Calculated properties

formula  symmetry  system  theory  remark  ω_max(Γ) [cm^-1]  observed
Cs₄KCuO₂S  No. 123  -  GGA-PBEsol  without LO-TO splitting  624  -
SrO₂  No. 63  -2% uniaxial strain along [100]  r²SCAN  without LO-TO splitting  885  unstrained SrO2 (I4/mmm): highest zone-centre phonon = 865 cm⁻¹ (powder, Raman)
MgMn₃Se₂Te₂  No. 156  at 8 GPa  GGA-PBEsol  without LO-TO splitting  334  -
Zn4AsPN6  Cm  +1% biaxial strain in the (010) plane  GGA-PBEsol  without LO-TO splitting  925  -
SrSnF₆  No. 166  -  r²SCAN  without LO-TO splitting  601  -
PdPtBr₆  No. 148  -  r²SCAN  without LO-TO splitting  201  -
YZr₂Al  No. 123  on the lattice of ScZr2Al  GGA-PBEsol  without LO-TO splitting  268  -
Ru₅Ni  No. 187  +3.6% uniaxial strain along [1-100], other dimensions held  r²SCAN  without LO-TO splitting  254  -